Simulation summary

Within DFT (PBEsol), VCrSe2 (P-3m1, no. 164) (remark: not the ground state) is found to have an a of 3.631 Å, a c-axis length of 5.802 Å, a crystallographic density Dx of 6.539 g/cm3, a mean nearest-neighbour distance of 2.548 Å and a minimum atomic pair distance r_min of 2.547 Å.
Tellurium-site iodine (9-fold site) in TaW3S6Te2 (P3m1, no. 156) (1/6 substitution) was studied in DFT (PBEsol) (remark: doubtful: it includes the strain energy of another functional's geometry), where its substitution energy equals -0.14 eV.
A neutral carbon vacancy in HfZrCN (R3m, no. 160) (28-atom supercell) was studied in DFT (r2SCAN), where its density of states within about 0.4 eV of the Fermi energy equals 0.254 states/eV per atom.
Within DFT (PBE), the (10-10) surface of zirconium nitride (P63/mmc, no. 194) (11.1-Å-thick slab) is found to have a work function Φ of 3.41 eV. In experiments on ZrN (Fm-3m), the work function is 3.9 eV.
The (001) surface of rock-salt lead telluride (9.6-Å-thick slab) was studied in DFT (LDA), where its VBM depth below vacuum equals 4.73 eV. When PbTe (Fm-3m) is measured, the ionisation energy is 5 eV (sum of gap and electron affinity).
LuYIr6B3C (P-6m2, no. 187) was studied in DFT (PBE), where its density of states within about 0.4 eV of the Fermi energy equals 0.358 states/eV per atom.
Within vdW-DF2, a 2D slab of rhombohedral boron nitride (thickness of 3 layers) is found to have a calculated smallest direct gap of 4.458 eV. Experiment gives BN (hexagonal (layered), P63/mmc) a smallest direct gap of 6.42 eV (film, 300 K, photocurrent excitation spectroscopy).
Within MS2, the (001) surface of TiGeO4 (I41/a, no. 88) (10.2-Å-thick slab) is found to have a calculated smallest direct gap of 3.168 eV.
A neutral carbon vacancy (site 2 of 2) in tin carbide (P63mc, no. 186) (supercell of 32 atoms, under carbon-rich conditions) was studied in DFT (LDA) (remark: doubtful: it includes the strain energy of another functional's geometry), where its formation enthalpy equals 0.29 eV.
Within DFT (PBEsol), thallium metavanadate (Pbcm, no. 57) is found to have an a of 5.168 Å, a cell parameter along the b axis of 10.96 Å and a c-axis length of 5.761 Å. In the lab, it shows a = 5.16, b = 11.22, c = 5.73 Å (X-ray diffraction, on the paper's own axes).
Within DFT (LDA), TiAsTe (Immm, no. 71) (remark: doubtful: it includes the strain energy of another functional's geometry) is found to have a ΔHf of -0.78 eV atom⁻¹.
Within DFT (PBEsol), Hf2TiNiSi4 (Pm, no. 6) is found to have a ΔHf of -0.62 eV atom⁻¹.
Hf4PtCd (C2/m, no. 12) was studied in PET-OMat-S (machine-learned potential) (remark: without LO-TO splitting), where its maximum zone-center phonon frequency (no LO-TO splitting) equals 167 cm^-1.
A 2D slab of zinc thiogallate (R-3m, no. 166) (1L) was studied in r2SCAN+D3(BJ), where its hole conductivity effective mass (directional harmonic mean) equals 0.598 m_0.
Within PBE+D4, the (111) surface of strontium hydride (Fm-3m, no. 225) (10.2-Å-thick slab) is found to have a conduction band minimum below the vacuum level of 2.51 eV.
Within DFT (PBE), a neutral H interstitial in InGaN2 (P3m1) (36-atom cell, from the pure elements) (remark: doubtful) is found to have a formation enthalpy of 1.07 eV.
Within DFT (PBEsol), the (110) surface of bcc vanadium (8.4-Å-thick slab) is found to have a surface formation energy of 2.67 J/m². In the lab, V (bcc, Im-3m) shows a mean surface energy of 2.5 J/m².
The (110) surface of Na3Cl2Br (I4/mmm, no. 139) (11.4-Å-thick slab) was studied in DFT (PBEsol), where its conduction band minimum below the vacuum level equals 1.89 eV.
Within HSE06@PBE, the (010) surface of Al3PAs2 (Cc, no. 9) (17.9-Å-thick slab) is found to have a calculated VBM–CBM gap of 1.62 eV.
A sheet of InSbSe3 was studied in DFT (PBE), where its conduction band minimum below the vacuum level equals 5.15 eV.
Cu substituting for Co in FeCoPdNi (Pmmm) (25% Cu) was studied in DFT (PBEsol), where its density of states within about 0.4 eV of the Fermi energy equals 0.788 states/eV per atom, its DOS spin polarization near EF equals -54.85 %, its net μ_spin per cell equals 20.52 Bohr magnetons and its highest spin moment of any atom equals 2.891 Bohr magnetons.
GeBi3SbTe7 (P3m1, no. 156) was studied in r2SCAN+rVV10, where its a equals 4.339 Å and its c-axis length equals 24.39 Å.
The (11-20) surface of CdHgZnS3 (P3m1) (6.1 Å film) was studied in DFT (LDA) (remark: doubtful: it includes the strain energy of another functional's geometry), where its surface formation energy equals 0.47 J/m².
A neutral arsenic-on-tantalum antisite defect (next to 2 As and 4 P) in Ta2AsP (Imm2, no. 44) (36-atom supercell) was studied in DFT (PBE), where its average outward breathing displacement of the defect's nearest neighbours equals 0.038 Å and its maximum atomic displacement in the host lattice equals 0.101 Å.